DFT results

GaLiGe₂N₄ (space group Pmn2₁)
functional: hybrid DFT (HSE06)
magnetic moment: 0.00 μB/atom

LiNiPdSb (space group P4/nmm)
functional: DFT-PBEsol
shear modulus of elasticity: 36 GPa
elastic modulus: 99 GPa

elpasolite-type FeLiK₂F₆ (space group Fm3̄m)
functional: DFT (r2SCAN)
percentage of the positive CTE contribution offset by negative-Grüneisen modes at 300 K (r2SCAN): 0.00 %

(001) ordered CsBr₀.₅Cl₂.₅ surface (space group P2₁/m)
functional: r²SCAN+rVV10
E_surf: 0.19 J/m^2

CuK₅O₄ (space group P1̄)
functional: r²SCAN+U
average volume per atom: 20.0 Å³ per atom

BiSbS₃ (space group R3m)
functional: DFT (r2SCAN)
bulk modulus B: 24 GPa

Ni₄AgO₅ (space group C2/m)
functional: DFT (r2SCAN)
shear modulus of elasticity: 60 GPa
elastic modulus: 162 GPa

CrO₃ (chromium trioxide) (space group Pnma)
functional: r²SCAN+rVV10
average volume per atom: 12.1 Å³ per atom
experimental value: CrO3 (Ama2): volume = 14.71 Å³/atom (diffraction)

Ca₂CO₃F₂ (space group Pbcn)
functional: r²SCAN, harmonic
ω_max (r2SCAN): 1569 cm^-1
lowest cell-doubling phonon frequency (r2SCAN, negative if imaginary): 23 cm^-1
edge wavenumber ratio ν_high/ν_low for the first gap in the r2SCAN lattice vibration spectrum (1 in the absence of a gap): 1.6

TiVN2 (space group R-3m)
functional: DFT (r2SCAN)
maximum magnetic moment on an individual atom: 1.40 μ_B
magnetization: 0.00 T
magnitude of the spin polarisation P at the Fermi energy: 0.00 %
ferromagnetic stabilization energy relative to the lowest competing magnetic order: -197 meV per magnetic atom

MnYC₂ (space group Cmcm)
functional: DFT (r2SCAN)
maximum magnetic moment on an individual atom: 1.95 μ_B
magnetization: 0.45 T
magnitude of the spin polarisation P at the Fermi energy: 30 %
ferromagnetic stabilization energy relative to the lowest competing magnetic order: 20 meV per magnetic atom

HgNa₂SiS₄ (space group I4̄)
functional: r²SCAN+rVV10
magnetic moment: 0.00 μB/atom